Computed values

formula & space group & theory & remark & result & lab value \\
\hline
BaCa2MgSi2O8 & No. 164 & r²SCAN & - & G 64.4 GPa; modulus of elasticity 163 GPa; negative ratio of transverse to axial strain 0.27; crystal density 4.09 g/cc; modulus of hydrostatic compression 115 GPa; elastic anisotropy (universal index) 0.35 & - \\
Mg2Au3In & No. 123 & r²SCAN & - & DOS at the Fermi level 0.27 per eV per atom & - \\
Hf3Ni4Sb4 & No. 121 & r²SCAN & - & mean Bader effective charge QB of Hf 1.61 e; mean Bader effective charge QB of Ni -0.76 e; mean Bader effective charge QB of Sb -0.45 e & - \\
Ti10GaSb6 & No. 162 & r²SCAN & - & electron occupation of the 3d subshell per titanium atom 3.1; EF-referenced center of mass of the occupied Ti 3d partial DOS -1.67 eV; electron occupation of the 4s subshell per gallium atom 1.3; EF-referenced center of mass of the occupied Ga 4s partial DOS -6.68 eV; electron occupation of the 4p subshell per gallium atom 2.5; EF-referenced center of mass of the occupied Ga 4p partial DOS -2.57 eV & - \\
SrZnMn(PO4)2 & P-1 & r2SCAN+U & - & heat of formation -2.64 eV/atom & - \\
Nb4NiRh4 & No. 139 & r²SCAN & - & unsigned quadrupole coupling constant (QCC) of Ni 1.41 MHz; highest NQR transition frequency for Ni 0.705 MHz; EFG Vzz (Rh) -4.24 ×10²¹ V/m²; EFG asymmetry (Rh) 0.30 & - \\
C11H16N2O3 & No. 2 & HSE & - & calculated smallest direct gap 4.22 eV; calculated Eg (with SOC) 4.16 eV & - \\
BiS2 (bismuth disulfide) & No. 12 & r2SCAN+rVV10 shifted to the HSE06 gap & - & index of refraction at 589 nm for light polarized perpendicular to the ab-plane 3.76; a-axis refractive index at 589 nm 4.56; refractive index for 589 nm light polarised parallel to the b-axis 4.81 & - \\
Y3TeI7 & P3m1 & r2SCAN+rVV10 & - & Bader volume averaged over Y sites 16.0 Å³; Bader volume averaged over Te sites 48.8 Å³; Bader volume averaged over I sites 49.7 Å³ & - \\
Sc4AsP3 & No. 65 & r²SCAN & - & R(450 nm) 39 %; R(550 nm) 41 %; R(633 nm) 42 %; R(650 nm) 42 % & - \\
TiTa8 & No. 139 & r²SCAN & metallic, and in good metals electrons carry most of the heat & bulk modulus divided by modulus of rigidity 3.58; longitudinal sound velocity 4.07 km/s; transverse sound velocity 1.84 km/s; mean sound velocity vm 2.07 km/s; θD 236 K; minimum lattice thermal conductivity κ_min 0.63 W m⁻¹ K⁻¹ & - \\
ScCrAl5 & No. 123 & r²SCAN & - & volume-normalised absorption cross-section of a small spherical particle in water over 400–700 nm 14 μm²/μm³; volume-normalised absorption cross-section of a small spherical particle in water over 700–1350 nm 3.2 μm²/μm³ & - \\
UI2F & No. 160 & r2SCAN+rVV10 & - & uranium site moment 2.52 μB & - \\
Cu2CoBr5 & Cm & HSE & - & calculated smallest direct gap 0.34 eV & - \\
Zr12CuIn3 & P4/mmm & r²SCAN & - & cell volume per atom 21.7 A^3/atom & - \\
YZrP & No. 139 & r²SCAN & - & Re(ε) at 633 nm 1.2; imaginary permittivity ε″ at 633 nm 14 & - \\
CaFe3F9 & No. 11 & r2SCAN+U & - & EFG Vzz (Ca) -0.98 ×10²¹ V/m²; EFG asymmetry (Ca) 0.31; unsigned quadrupole coupling constant (QCC) of Ca 0.965 MHz; highest NQR transition frequency for Ca 0.205 MHz & - \\
Nb2Co3Pt4 & No. 12 & r²SCAN & metallic, and in good metals electrons carry most of the heat & bulk modulus divided by modulus of rigidity 2.38; longitudinal sound velocity 4.97 km/s; transverse sound velocity 2.58 km/s; mean sound velocity vm 2.89 km/s; θD 354 K; minimum lattice thermal conductivity κ_min 0.95 W m⁻¹ K⁻¹ & - \\
ScZrCu4Ga2 & P-6m2 & r²SCAN & - & mean Bader effective charge QB of Sc 1.59 e; mean Bader effective charge QB of Zr 1.58 e; mean Bader effective charge QB of Cu -0.70 e; mean Bader effective charge QB of Ga -0.19 e & - \\
TiVW & P-1 & r²SCAN & - & unsigned quadrupole coupling constant (QCC) of V 0.377 MHz; highest NQR transition frequency for V 0.078 MHz; EFG Vzz (W) 13.5 ×10²¹ V/m²; EFG asymmetry (W) 0.86 & - \\
LaCu2O4 & C2/c & r²SCAN & - & C11 201 GPa; C12 117 GPa; C13 119 GPa; C22 357 GPa; C23 122 GPa; C33 192 GPa & - \\
Hf3O & No. 167 & r²SCAN & - & calculated energy band gap 0.00 eV & - \\
NdIr3B2 & No. 191 & r²SCAN & - & Re(ε) at 633 nm 8.5; imaginary permittivity ε″ at 633 nm 25 & - \\
LaZn3As3 & No. 148 & r²SCAN & - & cell volume per atom 22.7 A^3/atom & LaZn3As3 (Pnma): volume = 21.41 Å³/atom (296 K, diffraction) \\
Zr2VPt9 & No. 123 & r²SCAN & - & Bader volume averaged over Zr sites 11.4 Å³; Bader volume averaged over V sites 9.5 Å³; Bader volume averaged over Pt sites 17.5 Å³ & - \\
CsNaPaS3 & P21/m & r2SCAN+rVV10 & - & abs(m_spin) on Pa (SOC) 0.81 μB; total spin moment M_spin with spin–orbit coupling (SOC) 0.92 μB per formula unit & - \\
C15 LaPt2 & Fd-3m & r²SCAN & metallic, and in good metals electrons carry most of the heat & electronic thermal conductivity κe at room temperature estimated using the Wiedemann-Franz law 26 W m⁻¹ K⁻¹; bulk modulus divided by modulus of rigidity 2.45; longitudinal sound velocity 4.05 km/s; transverse sound velocity 2.08 km/s; mean sound velocity vm 2.33 km/s; θD 256 K; minimum lattice thermal conductivity κ_min 0.62 W m⁻¹ K⁻¹ & Debye temperature = 236 K \\
SmNi2Ge2 & No. 139 & r²SCAN & - & DOS at the Fermi level 0.63 per eV per atom & - \\
Ba3U2PuO9 & No. 8 & r2SCAN+U shifted to the HSE06 gap & - & calculated blueshift of the absorption onset from the bandgap 0.23 eV; direct optical absorption onset E_onset at 10 μm⁻¹ 2.48 eV; direct contribution to the absorption coefficient at 589 nm 0.029 per μm; ideal solar cell efficiency for a 0.5 μm thick absorber with direct absorption only 16.1 % & - \\
FrGaSeS & No. 2 & r2SCAN+rVV10 & - & mean Bader effective charge QB of Fr 0.84 e; mean Bader effective charge QB of Ga 1.17 e; mean Bader effective charge QB of Se -0.94 e; mean Bader effective charge QB of S -1.07 e & - \\
Cs3FeS3 & No. 64 & r2SCAN+rVV10 & - & total magnetic moment per atom 0.00 μB per atom & - \\
CaLa2Te2 & No. 127 & r2SCAN+rVV10 & - & total magnetic moment per atom 0.00 μB per atom & - \\